DFT results

When a 2D slab of ordered W0.5Mo0.5STe is calculated with LDA (remark: doubtful), the E_vac − E_VBM is 4.58 eV.
We ran PBE on hexagonal CsCrCl3 [P6_3/mmc] (spin-polarized, FM) and found that its unit cell dimension a is 7.406 angstrom, its c is 6.187 angstrom, its calculated density is 3.291 g cm⁻³ and its mean nearest-neighbour (NN) spacing is 2.748 angstrom. Measurements on CsCrCl3 (hexagonal, CsNiCl3 type, P63/mmc) find a = 7.249, c = 6.228 Å.
We ran PBE on Zn3P2 [Ia-3] and found that its cell volume per atom is 18.8 Å³/atom. When Zn3P2 (P42/nmc) is measured, the volume is 18.59 Å³/atom (diffraction).
We ran PBE on KLaTi2O6 [Amm2] (remark: doubtful) and found that its heat of formation is -3.07 eV per atom.
We ran rSCAN on BaPbZr2O6 [Pmm2] (+3% biaxial strain in the (001) plane) (remark: doubtful) and found that its average electron effective mass is 0.82 m_0.
We ran PBE on BaAlSiH [P3m1] (+0.5% biaxial strain in the (0001) plane) (remark: doubtful) and found that its hole effective mass (harmonic mean over directions) is 0.709 m_0.
We ran GFN1-xTB (tight binding) on ordered Sn0.3Ge0.4Si0.3 [Cm] ((100) plane strained biaxially by +1.6%, remaining dimensions unchanged) and found that its strain energy per atom is 6.343 meV per atom and its average in-plane stress (tensile positive) is 2.359 GPa.
When YTaO4 [Cmmm] is calculated with LDA (remark: doubtful), the average electron effective mass is 0.86 m_0.